DFT results

At the PBEsol level, tetragonal InPt2U in I4/mmm, No. 139 (+2% biaxial strain parallel to (001)) shows a lattice parameter a of 4.855 angstrom, a unit cell dimension c of 6.592 angstrom, a crystallographic density D_x of 15.88 g cm⁻³, an avg. NN distance r_NN of 2.934 angstrom, a shortest U–X distance (X in the first shell) of 2.934 angstrom and a maximum first-shell U–neighbour separation r_max of 2.934 angstrom.
According to r2SCAN, triclinic NiAlMo8Ti2 in P-1, No. 2 (at 9 GPa) has a lattice parameter a of 4.987 angstrom, a unit-cell parameter b of 6.290 angstrom, a unit cell dimension c of 6.747 angstrom, a crystallographic density D_x of 8.970 g cm⁻³, an avg. NN distance r_NN of 2.599 angstrom and a shortest Al–X distance (X in the first shell) of 2.683 angstrom.
According to r2SCAN, orthorhombic Al3Pt5 in Pbam, No. 55 has a lattice parameter a of 5.428 angstrom, a unit-cell parameter b of 10.79 angstrom, a unit cell dimension c of 3.969 angstrom, a crystallographic density D_x of 15.10 g cm⁻³ and an avg. NN distance r_NN of 2.572 angstrom. Experiment gives it a = 5.417, b = 10.704, c = 3.956 Å (Ge3Rh5 type, powder XRD with LaB6 standard, on the paper's own axes) and a density of 15.342 g/cm³ (X-ray).
At the r2SCAN level, tetragonal ZrGe5N8 in I-4, No. 82 shows a lattice parameter a of 6.984 angstrom, a unit cell dimension c of 6.920 angstrom, a crystallographic density D_x of 5.574 g cm⁻³ and an avg. NN distance r_NN of 1.857 angstrom.
At the HSE06 level, trigonal Zn2Cd3MgS6 in P3m1, No. 156 (-3% biaxial strain parallel to (11-20)) shows a lattice parameter a of 3.970 angstrom, a unit cell dimension c of 19.23 angstrom, a crystallographic density D_x of 4.203 g cm⁻³, an avg. NN distance r_NN of 2.414 angstrom, a shortest Cd–X distance (X in the first shell) of 2.493 angstrom and a maximum first-shell Cd–neighbour separation r_max of 2.519 angstrom.
According to PBEsol, rhombohedral Ni4Co3 in R3, No. 146 has a lattice parameter a of 6.475 angstrom, a unit cell dimension c of 5.988 angstrom, a crystallographic density D_x of 9.430 g cm⁻³, an avg. NN distance r_NN of 2.435 angstrom, a shortest Ni–X distance (X in the first shell) of 2.436 angstrom and a maximum first-shell Ni–neighbour separation r_max of 2.463 angstrom.
At the r2SCAN+D3(BJ) level, triclinic C10H10Cl2CdN6O2 in P-1, No. 2 (at 2 GPa) shows a lattice parameter a of 3.596 angstrom, a unit-cell parameter b of 6.208 angstrom, a unit cell dimension c of 14.03 angstrom, a crystallographic density D_x of 2.356 g cm⁻³, an avg. NN distance r_NN of 1.271 angstrom and a shortest Cd–X distance (X in the first shell) of 2.385 angstrom.
According to PBE+U, CuPdFeF6 in P42nm has a lattice parameter a of 4.930 angstrom and a unit cell dimension c of 9.794 angstrom.
At the r2SCAN+rVV10 level, monoclinic CdPb2O2I2 in C2/m, No. 12 shows a lattice parameter a of 12.54 angstrom, a unit-cell parameter b of 4.020 angstrom, a unit cell dimension c of 8.349 angstrom, a crystallographic density D_x of 7.592 g cm⁻³, an avg. NN distance r_NN of 2.462 angstrom and a lattice parameter β (conventional cell) of 122.3 degrees.
At the rVV10 level, C8H9NSe in P-1 (-0.75% biaxial strain in the (001) plane) shows a lattice parameter a of 5.995 angstrom, a unit-cell parameter b of 7.830 angstrom, a unit cell dimension c of 8.719 angstrom, a crystallographic density D_x of 1.686 g cm⁻³, an avg. NN distance r_NN of 1.159 angstrom and a shortest N–X distance (X in the first shell) of 1.041 angstrom.
According to PBEsol, monoclinic NiPtCo6 in C2/m, No. 12 (uniaxial [100] strain of -1.2%) has a lattice parameter a of 7.796 angstrom, a unit-cell parameter b of 3.565 angstrom, a unit cell dimension c of 7.110 angstrom, a crystallographic density D_x of 11.42 g cm⁻³, an avg. NN distance r_NN of 2.422 angstrom and a shortest Ni–X distance (X in the first shell) of 2.425 angstrom.
According to PBEsol, tetragonal MnMgSi in P4/nmm, No. 129 (uniaxial [001] strain of +1.2%) has a lattice parameter a of 3.775 angstrom, a unit cell dimension c of 6.402 angstrom, a crystallographic density D_x of 3.907 g cm⁻³, an avg. NN distance r_NN of 2.501 angstrom, a shortest Si–X distance (X in the first shell) of 2.368 angstrom and a maximum first-shell Si–neighbour separation r_max of 2.368 angstrom.